{"formula": "Y4As3P", "sg": "Pm-3m", "xc": "PBEsol", "vt (polycrystal) [km s⁻¹]": 3.230, "Debye temperature from elastic constants [K]": 372.6}
{"formula": "zinc telluride", "case": "+0.5% biaxial strain parallel to (111)", "xc": "PBEsol", "vt (polycrystal) [km s⁻¹]": 2.055, "Debye temperature from elastic constants [K]": 224.6, "observed": "unstrained ZnTe (zincblende, F-43m): Debye temperature 223 K (from elastic constants, low-temperature limit)"}
{"formula": "Sr3BaO4", "sg": "Pm-3m", "xc": "LDA", "vt (polycrystal) [km s⁻¹]": 3.164, "Debye temperature from elastic constants [K]": 404.1}
{"formula": "Ti3LuN4", "sg": "Pm-3m", "xc": "PET-OMAD-S (machine-learned potential)", "vt (polycrystal) [km s⁻¹]": 4.574, "Debye temperature from elastic constants [K]": 696.6}
{"formula": "Cd2TeSe", "sg": "Cm", "xc": "PET-OMAD-S (machine-learned potential)", "vt (polycrystal) [km s⁻¹]": 1.545, "Debye temperature from elastic constants [K]": 164.7}
{"formula": "Pd2CaP2", "sg": "Fmmm", "xc": "PBEsol", "vt (polycrystal) [km s⁻¹]": 2.880, "Debye temperature from elastic constants [K]": 378.5, "observed": "Pd2CaP2 (I4/mmm): Debye temperature 278 K (single crystal, calorimetric, relaxation calorimetry)"}
{"formula": "Mg3SbAs", "sg": "C2/m", "xc": "PBEsol", "vt (polycrystal) [km s⁻¹]": 2.341, "Debye temperature from elastic constants [K]": 272.2}
{"formula": "AlGaO3", "sg": "R3m", "case": "+1% biaxial strain parallel to (0001)", "xc": "PBE+D3(BJ)", "vt (polycrystal) [km s⁻¹]": 2.739, "Debye temperature from elastic constants [K]": 420.2}